Simulation summary

* NaZnAs (space group P4/nmm): DFT (PBEsol) crystal density 4.529 g/cc, mean nearest-neighbour distance 2.724 angstrom, lattice parameter a 4.126 angstrom, c-axis length 7.033 angstrom, ⟨dNN⟩ (Zn site, 4-fold coordination) 2.568 angstrom; vs measured: a = 4.176 Å
* fluorite-type ScH2 (space group Fm-3m): DFT (PBEsol) crystal density 2.952 g/cc, mean nearest-neighbour distance 2.047 angstrom, lattice parameter a 4.728 angstrom, ⟨dNN⟩ (Sc site, 8-fold coordination) 2.047 angstrom; vs measured: density 2.851 g/cm³ (X-ray), a = 4.783 Å (cubic)
* Na4H3F (space group Pm-3m): DFT (PBEsol) crystal density 1.780 g/cc, mean nearest-neighbour distance 2.369 angstrom, lattice parameter a 4.738 angstrom, mean F–neighbor distance (6 nearest neighbors) 2.369 angstrom, mean H–neighbor distance (6 nearest neighbors) 2.369 angstrom
* cubic antiperovskite Sr3NAs: DFT (PBEsol) crystal density 4.529 g/cc, mean nearest-neighbour distance 2.736 angstrom, lattice parameter a 5.053 angstrom, ⟨dNN⟩ (As site, 12-fold coordination) 3.573 angstrom
* RhIrAl2 (space group P4/mmm): DFT (PBEsol) crystal density 10.95 g/cc, mean nearest-neighbour distance 2.576 angstrom, lattice parameter a 2.979 angstrom, c-axis length 5.965 angstrom, ⟨dNN⟩ (Ir site, 8-fold coordination) 2.592 angstrom
* TaWN (space group P3m1): DFT (PBEsol) crystal density 16.59 g/cc, mean nearest-neighbour distance 2.128 angstrom, lattice parameter a 3.044 angstrom, c-axis length 4.723 angstrom, ⟨dNN⟩ (W site, 3-fold coordination) 2.114 angstrom
* cubic ScN: DFT (PBEsol) crystal density 4.377 g/cc, mean nearest-neighbour distance 2.236 angstrom, lattice parameter a 4.473 angstrom, ⟨dNN⟩ (N site, 6-fold coordination) 2.236 angstrom; vs measured: density 4.21 g/cm³ (B1), a = 4.498 Å (powder X-ray diffraction)
* NaCl-type MgSe, ε_[110] = +1.5%, uniaxial: DFT (PBEsol) crystal density 4.204 g/cc, mean nearest-neighbour distance 2.716 angstrom, shortest bond length from Se to its first coordination sphere 2.716 angstrom, longest Se–neighbour distance in the first coordination sphere 2.741 angstrom, avg. transverse strain εT -0.333 %; vs measured: unstrained MgSe (rock salt, Fm-3m): density 4.21 g/cm³
* Ba2NCl (space group R-3m): DFT (PBEsol) crystal density 4.991 g/cc, mean nearest-neighbour distance 2.897 angstrom, lattice parameter a 4.060 angstrom, c-axis length 22.66 angstrom, ⟨dNN⟩ (Ba site, 3-fold coordination) 2.767 angstrom
* C15 RbBi2: DFT (PBEsol) crystal density 7.818 g/cc, mean nearest-neighbour distance 3.549 angstrom, lattice parameter a 9.493 angstrom, ⟨dNN⟩ (Rb site, 16-fold coordination) 3.979 angstrom; vs measured: a = 9.609 Å (C15)
* ScAlN2 (space group R-3m): DFT (PBEsol) crystal density 4.261 g/cc, mean nearest-neighbour distance 2.111 angstrom, lattice parameter a 3.032 angstrom, c-axis length 14.68 angstrom, ⟨dNN⟩ (Al site, 6-fold coordination) 2.085 angstrom
* TaGe (space group P6_3/mmc): DFT (r2SCAN) crystal density 9.676 g/cc, mean nearest-neighbour distance 2.542 angstrom, lattice parameter a 4.446 angstrom, c-axis length 5.084 angstrom, ⟨dNN⟩ (Ta site, 4-fold coordination) 2.554 angstrom
* L12 HfRh3, -3.6% equibiaxial strain in (001): DFT (PBEsol) crystal density 14.19 g/cc, mean nearest-neighbour distance 2.655 angstrom, shortest bond length from Rh to its first coordination sphere 2.655 angstrom, longest Rh–neighbour distance in the first coordination sphere 2.760 angstrom, lattice strain Δd/d0 of the (001) planes 3.898 %
* CaMg2SbAs (space group P-3m1), 2/2 superlattice: DFT (PBEsol) crystal density 3.735 g/cc, mean nearest-neighbour distance 2.813 angstrom, lattice parameter a 4.492 angstrom, c-axis length 14.52 angstrom, mean Sb–neighbor distance (7 nearest neighbors) 2.976 angstrom, mean As–neighbor distance (7 nearest neighbors) 2.876 angstrom
* ScAlIn2 (space group P4/mmm): DFT (PBEsol) crystal density 6.183 g/cc, mean nearest-neighbour distance 3.057 angstrom, mean Al–neighbor distance (12 nearest neighbors) 3.059 angstrom, mean In–neighbor distance (12 nearest neighbors) 3.059 angstrom
* Hf3SiN4 (space group Pm-3m): DFT (PBEsol) crystal density 11.39 g/cc, mean nearest-neighbour distance 2.244 angstrom, lattice parameter a 4.487 angstrom, ⟨dNN⟩ (Si site, 6-fold coordination) 2.244 angstrom